Computed values

[GFN1-xTB (tight binding)] Ga2Al2As3Bi (Fmm2) (remark: without LO-TO splitting): ω_max(Γ) = 309 cm^-1
[SCAN] VFe3 (Pm-3m) (remark: doubtful): mean atomic volume = 12 Å^3/atom
[DFT-PBEsol] Nb2NiAl3 (P63/mmc): mean atomic volume = 15 Å^3/atom
[DFT-PBEsol] zinc-blende GaAs (F-43m), under uniaxial strain of +1.2% in the [111] direction: calculated electronic band gap = 0.3 eV; vs measured: unstrained GaAs (zincblende, F-43m): band gap = 1.42 eV (300 K, spectroscopic ellipsometry)
[MS2] Li7P (Fm-3m): N(E) within ~0.2 eV of EF = 0.376 states/eV per atom
[DFT-PBEsol] BeZnGeTe4 (I-4) (remark: doubtful: the gap is so narrow that the bands may be inverted): harmonic mean of the directional hole effective masses = 0.179 mₑ
[AM05] ZnLaSn (I4/mmm) (remark: doubtful: it includes the strain energy of another functional's geometry): enthalpy of formation = -0.5 eV atom⁻¹
[rVV10] ordered GaAsS0.5Te2.5 (R3m): lowest zone-center optical phonon frequency (negative if imaginary) = -43.28 cm^-1
[DFT (r2SCAN)] BaZnTe2O7 (Ama2): distance from Ba to its farthest first-shell neighbor = 3.016 Å
[DFT (r2SCAN)] NaBeP (P63/mmc): a = 3.677 Å, c lattice constant = 8.715 Å, ρ = 2.050 g cm⁻³, avg. NN distance rNN = 2.429 Å
[DFT (r2SCAN)] LiTlS (P3m1), sheared by +3.38% between the [0001] and [1-100] axes: lowest zone-center optical phonon frequency (negative if imaginary) = 99.57 cm^-1, mean electronic dielectric constant ε∞ = 5.908, isotropically averaged refractive index n(λ → ∞) = 2.431
[DFT-PBEsol] Ba2CaSe3 (P-3m1): harmonic mean of the directional hole effective masses = 0.458 mₑ, isotropic shear modulus μ (Hill approximation) = 24.77 GPa, VRH Young's modulus = 62.45 GPa, elastic constant C11 = 72.38 GPa, elastic constant C12 = 24.69 GPa
[DFT (LDA)] Ba2ZnAsSb (P21/m): mean atomic volume = 33 Å^3/atom
[DFT-PBEsol] CaSnS3 (Pnma) (remark: without LO-TO splitting): ω_max(Γ) = 322 cm^-1
[r²SCAN+SOC] HfMoSi2C4 (P3m1): enthalpy of formation = 0.0 eV atom⁻¹
[rSCAN] Ba2RuGaO6 (Fm-3m) (remark: not the ground state; doubtful: it includes the strain energy of another functional's geometry): enthalpy of formation = -2.3 eV atom⁻¹
[optB88-vdW] Ni2CuIn3 (Cmmm): enthalpy of formation = -0.1 eV atom⁻¹
[PET-OMat-S (machine-learned potential)] Pt2Pd2CoNi3 (C2/m): bulk elastic modulus = 183 GPa
[DFT-PBEsol] Sn2PbSi (P3m1): lowest zone-center optical phonon frequency (negative if imaginary) = 20.89 cm^-1
[DFT (r2SCAN)] beta-TaNO, (001)-plane biaxial strain: +2%, cell clamped out of plane: lowest zone-center optical phonon frequency (negative if imaginary) = 117.0 cm^-1, mean electronic dielectric constant ε∞ = 7.866, isotropically averaged refractive index n(λ → ∞) = 2.805
[DFT (LDA)] Sb4Se3 (Pnma): electron band mass = 0.17 mₑ
[hybrid DFT (HSE06)] CaRuRhAs2 (I-4m2): bulk elastic modulus = 109 GPa
[MACE-MPA-0 (machine-learned potential)] NaZnCl3 (R-3): isotropic shear modulus μ (Hill approximation) = 7.93 GPa, VRH Young's modulus = 21.78 GPa, elastic constant C11 = 49.44 GPa, elastic constant C12 = 27.24 GPa, elastic constant C13 = 16.76 GPa, elastic constant C33 = 41.84 GPa
[PET-OMAD-S (machine-learned potential)] Mg2YAg (F-43m): isotropic shear modulus μ (Hill approximation) = 21.64 GPa, VRH Young's modulus = 57.01 GPa, elastic constant C11 = 66.80 GPa, elastic constant C12 = 44.52 GPa, elastic constant C44 = 33.69 GPa, νH = 0.317
[WC] AlAgZn (P-6m2): mean atomic volume = 16 Å^3/atom
[SevenNet-0 (machine-learned potential)] ScSnTe (P4/nmm), +1% biaxial strain in the (001) plane: lowest zone-center optical phonon frequency (negative if imaginary) = 13.54 cm^-1
[hybrid DFT (HSE06)] Sc2CoRu2Ir (C2/m): N(E) within ~0.4 eV of EF = 0.469 states/eV per atom, spin polarisation near the Fermi level = 3.33 %, maximum phonon frequency at Γ (simulation cell) = 331.1 cm^-1, largest on-site spin moment = 2.009 μ_B
[DFT (r2SCAN)] BaSiTeO6 (P-6c2): ρ = 5.156 g cm⁻³, avg. NN distance rNN = 1.917 Å, a = 4.980 Å, c lattice constant = 11.66 Å, mean distance between the silicon site and the 6 closest atoms = 1.805 Å
[DSH] BaCaAsBr (R-3m), cell parameters taken from BaCaSbBr: calculated lowest direct band-gap energy E_dir = 3.116 eV
[PBEsol+DMFT] gamma'-MoC, at 8 GPa: largest local d moment surviving at long times in the paramagnet = 0.098 μ_B, max. d-shell μ_inst = 1.723 μ_B, QP mass enhancement = 1.087
[DFT (r2SCAN)] AgSF6 (Fm-3m): lowest zone-center optical phonon frequency (negative if imaginary) = 15.51 cm^-1
[PET-OMAD-S (machine-learned potential)] Hg6S5Se (R3m): lowest zone-center optical phonon frequency (negative if imaginary) = 14.54 cm^-1